crystal, symmetry, case, experiment, functional, remark, highest zone-center phonon [cm-1]
hexagonal La2O3, P-3m1, +1% uniaxial strain along [11-20], "unstrained La2O3 (P-3m1): highest zone-centre phonon 408 cm⁻¹ (single crystal, Raman spectroscopy)", MACE-MPA-0 (machine-learned potential), without LO-TO splitting, 408
ScHf2Zr, Pmm2, -, -, PET-OMat-S (machine-learned potential), without LO-TO splitting, 199
ordered Ge₀.₇₅Si₀.₂₅, "R3m, no. 160", -0.75% (0001) biaxial strain, -, GFN1-xTB (tight binding), without LO-TO splitting, 330
wurtzite zinc selenide, "P6₃mc, no. 186", "+3% biaxial strain parallel to (0001), zero out-of-plane strain", "unstrained ZnSe (zinc blende, F-43m): highest zone-centre phonon 205 cm⁻¹ (powder, 300 K, Raman scattering)", Stillinger-Weber (force field), without LO-TO splitting, 320
CoCu₃, "Pm3̄m, no. 221", -, -, EAM (force field), without LO-TO splitting, 289
zincblende cadmium selenide, -, at 2 GPa, "CdSe (zincblende, F-43m) at ambient pressure: zone-centre TO phonon 169 cm⁻¹ (300 K)", DFT (r2SCAN), without LO-TO splitting, 174
InAl3As4, P-4m2, -, -, DFT (LDA), without LO-TO splitting, 382
ordered PbS₀.₅Se₀.₅, "Amm2, no. 38", -, -, rev-vdW-DF2, without LO-TO splitting, 204
diamond (carbon), -, +1% (110) biaxial strain, "unstrained C (diamond, Fd-3m): highest zone-centre phonon 1332 cm⁻¹ (single crystal, Raman)", AIREBO (force field), without LO-TO splitting, 1605
MnFe₂CoPd₈, "Pmm2, no. 25", -, -, MACE-MPA-0 (machine-learned potential), without LO-TO splitting, 208
PdFeTe₂Se₂, "P2/m, no. 10", -, -, PET-OMat-S (machine-learned potential), doubtful: it relaxed to a cell whose proportions differ from the given one's by over 8%; without LO-TO splitting, 253
RbYOTe, "Pmm2, no. 25", -0.75% (001) biaxial strain, -, DFT-PBEsol, without LO-TO splitting, 401
MnFePtNi, "P4mm, no. 99", -, -, PET-OMat-S (machine-learned potential), without LO-TO splitting, 246
sulvanite copper niobium sulfide, "P4̄3m, no. 215", uniaxial [001] strain of -1%, unstrained Cu3NbS4 (P-43m): highest zone-centre phonon 440 cm⁻¹ (infrared reflectivity), DFT (r2SCAN), without LO-TO splitting, 433
ferroelectric lithium niobate, "R3c, no. 161", -, "LiNbO3 (R-3): highest zone-centre phonon 738 cm⁻¹ (powder, Raman scattering)", DFT-PBEsol, without LO-TO splitting, 877
boron nitride (BN), -, "ultrathin sheet, ε_biax = +1.5% in plane", -, DFT-PBEsol, without LO-TO splitting, 1278